Simulation summary

VRu [P4/mmm] by HSE06 => ΔHf -0.3 eV per atom
TlCu3O2 [P2], at 5 GPa by r2SCAN (remark: doubtful: two programs disagree under PBEsol) => lattice parameter a 4.170 Å, lattice parameter b 4.052 Å, smallest first-neighbour distance of thallium 2.650 Å, distance from Tl to its farthest first-shell neighbor 2.826 Å
TaNb₂Se₆H₃ [Cm] by HSE06+D3(BJ) => calculated electronic band gap 1.8 eV
Mg2ZnN2 [I4/mmm], -2% uniaxial strain along [100] by PBE0-1/3 => calculated smallest direct gap 2.507 eV
YNiHgSi₂ [I4̄m2] by mBEEF => atomic volume 17 Å^3/atom
wolframite-type NiMoO4 [P2/c], -1.2% uniaxial strain along [100] by PBEsol (remark: not the ground state; without LO-TO splitting) => top zone-centre optical mode 789 cm⁻¹ [measured: unstrained NiMoO4 (P2/c): highest zone-centre phonon 852 cm⁻¹ (polycrystal, 295 K, Raman spectroscopy)]
CdMn₂TiO₆ [R3] by N12-SX => net magnetic moment μ 0.8 μB/atom
Al₄SiGe₃P₄ [Cm], -1% biaxial strain in the (001) plane by MACE-MPA-0+D3(BJ) (machine-learned potential) => strain energy 2.201 meV atom⁻¹, avg. in-plane stress (+ = tension) -1.700 GPa
orthorhombic perovskite strontium zirconate [Pnma], +2% biaxial strain in the (001) plane by optB88-vdW => calculated electronic band gap 3.6 eV
Sn2HgO2Cl2 [C2/m] by PBEsol => ΔHf -1.0 eV per atom
SrLaAuGa [F4̄3m] by MS-PBEl => ΔHf -0.6 eV per atom
BaAlP₂O₈ [P3̄m1] by MACE-MPA-0 (machine-learned potential) (remark: without LO-TO splitting) => top zone-centre optical mode 997 cm⁻¹
Ti₂MoC₂Si [P3m1] by PET-MAD-S 1.6 (machine-learned potential) => B0 185 GPa
In4GaAl3As8 [P-4m2] by PET-OMat-S (machine-learned potential) => ΔHf -0.3 eV per atom
MgZn4S5 [R3m] by LDA => ΔHf -1.0 eV per atom
PbGe₃O₈ [P2/m] by r2SCAN => softest optical mode frequency at q = 0 (negative if unstable) 107.0 cm⁻¹, mean phonon thermal conductivity κph at a temperature of 300 K 15.98 W m-1 K-1, average lattice thermal conductivity of the isotopically pure crystal at room temperature 16.21 W m-1 K-1